Simulation summary

Rh7Cd (Fm-3m) was studied in DFT-HSE06 (remark: without LO-TO splitting), where its highest optical phonon frequency at Γ equals 261 cm-1.

Within PET-OMat-S (machine-learned potential), Ag8Al2P (C2/m) (remark: without LO-TO splitting) is found to have a highest optical phonon frequency at Γ of 256 cm-1.

Within PET-OMAD-S (machine-learned potential), Cu7Pb (Fm-3m) (remark: without LO-TO splitting) is found to have a highest optical phonon frequency at Γ of 241 cm-1.

Within SevenNet-0 (machine-learned potential), Fe2PdNi6 (C2/m) (remark: without LO-TO splitting) is found to have a highest optical phonon frequency at Γ of 269 cm-1.

NaMoIn2F6 (Fm-3m) was studied in DFT-PBEsol (remark: without LO-TO splitting), where its highest optical phonon frequency at Γ equals 529 cm-1.

RuPb2 (P4/mmm) was studied in DFT-PBEsol (remark: without LO-TO splitting), where its highest optical phonon frequency at Γ equals 145 cm-1.

Fe2Co3Pt4 (C2/m) was studied in EAM (force field) (remark: without LO-TO splitting), where its highest optical phonon frequency at Γ equals 247 cm-1.

Ba2ZrNbO6 (P4/mmm) was studied in SevenNet-l3i5 (machine-learned potential) (remark: without LO-TO splitting), where its highest optical phonon frequency at Γ equals 653 cm-1.

Within MACE-MPA-0 (machine-learned potential), HfVNi4Si4 (Cmmm) (remark: without LO-TO splitting) is found to have a highest optical phonon frequency at Γ of 484 cm-1.

MgHg2ZnTe4 (I-4) was studied in MACE-MPA-0 (machine-learned potential) (remark: without LO-TO splitting), where its highest optical phonon frequency at Γ equals 229 cm-1.

Experimentally, unstrained ZrB12 (Fm-3m) has a highest zone-centre phonon of 1090 cm⁻¹ (single crystal, polarised Raman scattering). Within DFT-PBEsol, ZrB12 (Fm-3m) ((111) plane strained biaxially by +1.2%) (remark: without LO-TO splitting) is found to have a highest optical phonon frequency at Γ of 1080 cm-1.

Within SevenNet-l3i5 (machine-learned potential), Sc2MnCuPb4 (Amm2) (remark: without LO-TO splitting) is found to have a highest optical phonon frequency at Γ of 171 cm-1.

NbNO5 (P4/nmm) was studied in PET-MAD-S 1.6 (machine-learned potential) (remark: without LO-TO splitting), where its highest optical phonon frequency at Γ equals 1066 cm-1.

Within DFT (LDA), hexagonal La2O2S (P-3m1) (+3% biaxial strain in the (0001) plane) (remark: without LO-TO splitting) is found to have a highest optical phonon frequency at Γ of 429 cm-1.

Within DFT (LDA), MnFeHfGa2 (I-4m2) (remark: without LO-TO splitting) is found to have a highest optical phonon frequency at Γ of 307 cm-1.

TlSbF6 (R-3) was studied in DFT-PBEsol (remark: without LO-TO splitting), where its highest optical phonon frequency at Γ equals 622 cm-1.

TiCoCu4 (F-43m) was studied in MACE-MPA-0 (machine-learned potential) (remark: without LO-TO splitting), where its highest optical phonon frequency at Γ equals 353 cm-1.

WRh2Al3 (P4/mmm) was studied in PET-OMat-S (machine-learned potential) (remark: without LO-TO splitting), where its highest optical phonon frequency at Γ equals 381 cm-1.

Mg2ScTaO6 (R3) was studied in MACE-MPA-0 (machine-learned potential) (remark: without LO-TO splitting), where its highest optical phonon frequency at Γ equals 758 cm-1.

Within PET-OMat-S (machine-learned potential), Au2SnSb (P-6m2) (remark: without LO-TO splitting) is found to have a highest optical phonon frequency at Γ of 148 cm-1.

Within SevenNet-0 (machine-learned potential), NiIrSn8 (C222) (remark: without LO-TO splitting) is found to have a highest optical phonon frequency at Γ of 145 cm-1.

Within HSE12s, Sc2ZrIn (P4/mmm) (remark: without LO-TO splitting) is found to have a highest optical phonon frequency at Γ of 213 cm-1.

CaLa2CoO6 (R-3) was studied in DFT-r2SCAN (remark: without LO-TO splitting), where its highest optical phonon frequency at Γ equals 678 cm-1.

C3H12GaN (R3m) (under an applied pressure of 2 GPa) was studied in r2SCAN+D3(BJ) (remark: without LO-TO splitting), where its highest optical phonon frequency at Γ equals 3144 cm-1.

Within MACE-MPA-0 (machine-learned potential), Hf4NiPd7Zn4 (P-43m) (remark: without LO-TO splitting) is found to have a highest optical phonon frequency at Γ of 166 cm-1.

When InAs (P63mc) is measured, the highest zone-centre phonon is 217.2 cm⁻¹ (nanostructure, 78 K, Raman scattering). Within PET-OMat-S+D3(BJ) (machine-learned potential), wurtzite InAs (P63mc) (remark: without LO-TO splitting) is found to have a highest optical phonon frequency at Γ of 209 cm-1.

Ta4Ir (I4/m) was studied in SevenNet-0 (machine-learned potential) (remark: without LO-TO splitting), where its highest optical phonon frequency at Γ equals 133 cm-1.

Within SevenNet-l3i5 (machine-learned potential), NaBrF6 (R-3m) (remark: without LO-TO splitting) is found to have a highest optical phonon frequency at Γ of 538 cm-1.

Within EAM (force field), Ni2Co3Pd2 (C2/m) (remark: without LO-TO splitting) is found to have a highest optical phonon frequency at Γ of 261 cm-1.

Within SevenNet-l3i5 (machine-learned potential), GdPd2Ga3 (P6/mmm) (remark: without LO-TO splitting) is found to have a highest optical phonon frequency at Γ of 268 cm-1.

Ca2MgO3 (P-3m1) was studied in MACE-MPA-0 (machine-learned potential) (remark: without LO-TO splitting), where its highest optical phonon frequency at Γ equals 545 cm-1.

Within SevenNet-0+D3(BJ) (machine-learned potential), Ba2CaSe2F2 (P-4m2) (remark: without LO-TO splitting) is found to have a highest optical phonon frequency at Γ of 314 cm-1.